Calculated properties

With r2SCAN+U, we obtain for LuTiO3 perovskite a V/N of 11 Å³ per atom.
With r2SCAN+U, we obtain for Ruddlesden–Popper Sr2FeO3F a V/N of 14 Å³ per atom. Measurements on Sr2FeO3F (P4/nmm) find a volume of 14.05 Å³/atom (293 K, diffraction).
With r2SCAN+rVV10, we obtain for a substitutionally disordered alloy of GeS0.208Se1.792 (space group Fdd2, orthorhombic) a V/N of 29 Å³ per atom.
Calculations on Cu5Sn2S7 (space group C2, monoclinic) with r2SCAN yield a V/N of 20 Å³ per atom. Measurements on Cu5Sn2S7 (C2) find a volume of 19.59 Å³/atom (293 K, diffraction).
Calculations on a substitutionally disordered alloy of Co0.5Ni0.5TiO3 (space group R-3, rhombohedral) with r2SCAN+U yield a V/N of 10 Å³ per atom.
With r2SCAN, we obtain for a substitutionally disordered alloy of Si0.119Sn0.881O2 (space group P42/mnm, tetragonal) a V/N of 12 Å³ per atom.
With r2SCAN+U, we obtain for a substitutionally disordered alloy of GdTi0.125V0.875O3 (space group Pnma, orthorhombic) a V/N of 12 Å³ per atom.
Calculations on a substitutionally disordered alloy of CaMg0.5Co0.5Si2O6 (space group C2/c, monoclinic) with r2SCAN+U yield a V/N of 11 Å³ per atom.
Calculations on Sc3NiC4 (space group Immm) with r2SCAN yield a V/N of 11 Å³ per atom.
With r2SCAN, we obtain for a substitutionally disordered alloy of IrY0.5Al0.5 (space group Pm-3m, cubic) a V/N of 17 Å³ per atom.
Calculations on a substitutionally disordered alloy of Ca0.75Sr0.25Ta2O6 (space group Pnma, orthorhombic) with r2SCAN yield a V/N of 13 Å³ per atom.
Calculations on a substitutionally disordered alloy of Sn0.25Hf0.75O2 (space group P21/c, monoclinic) with r2SCAN yield a V/N of 12 Å³ per atom.
With r2SCAN+rVV10, we obtain for As4Se3 (space group R-3m) a V/N of 23 Å³ per atom.
With r2SCAN+rVV10, we obtain for a substitutionally disordered alloy of Ru0.367In0.633Sb (space group F-43m, cubic) (remark: The cell didn't keep the structure that is given, since its atoms moved up to 1.9 Å from their sites and it was strained by 8%, so its values are those of a distorted form) a V/N of 27 Å³ per atom.
Calculations on ZnFeIrO6 (space group P-31c) with r2SCAN yield a V/N of 10 Å³ per atom.
Calculations on a substitutionally disordered alloy of Rh0.5Ru0.5Al (space group Pm-3m, cubic) with r2SCAN yield a V/N of 13 Å³ per atom.